First-principles data

In$_{2}$YNaCl$_{6}$ (space group R3), lattice parameters set to NaScIn$_{2}$Cl$_{6}$ values; DFT-HSE06; calculated band gap: 4.49 eV
ZnPb$_{2}$MgTe$_{4}$ (space group R3m); DFT-r2SCAN; calculated band gap: 0.86 eV
Nb5Ag (space group Cmmm); r2SCAN+D3(BJ); calculated band gap: 0.00 eV
rubidium iodate (space group R3m); DFT-HSE06; calculated band gap: 4.23 eV [measured: optical gap 4.0 eV (at an unstated temperature)]
Ge3Sn (space group P3m1); DFT-PBEsol; calculated band gap: 0.00 eV
AuCuSn (space group Imm2); vdW-DF3-opt2; calculated band gap: 0.00 eV
NbAsP (space group P4/nmm), on the lattice of HfAsP; OFR2; calculated band gap: 0.00 eV
Cd2HgZn2S5 (space group R3m); DFT-HSE06; calculated band gap: 1.69 eV
In$_{7}$As$_{5}$Sb$_{2}$ (space group I$\bar{4}$m2); DFT-HSE06; calculated band gap: 0.15 eV
lanthanum monoxide (space group Fm$\bar{3}$m); HSEsol; calculated band gap: 0.00 eV [measured: band gap 0 eV (NaCl type, metallic, no gap)]
chalcopyrite copper aluminum diselenide (space group I$\bar{4}$2d); PBE0; calculated band gap: 2.95 eV [measured: band gap 2.67 eV (direct)]
Zn$_{4}$Cd$_{2}$SeS$_{5}$ (space group P1); r2SCAN+SOC; calculated band gap: 1.98 eV
Na2CaSiSe4 (space group I-42m); HSEsol; calculated band gap: 2.90 eV
HgO (space group P3221); DFT (LDA); calculated band gap: 1.16 eV [measured: HgO (Pnma): band gap 1.9 eV (powder)]
BaNaAs (space group P4/nmm); B3PW91; calculated band gap: 1.55 eV
IrRu$_{2}$Si$_{3}$ (space group P4/mmm); PBEsol+SOC; calculated band gap: 0.00 eV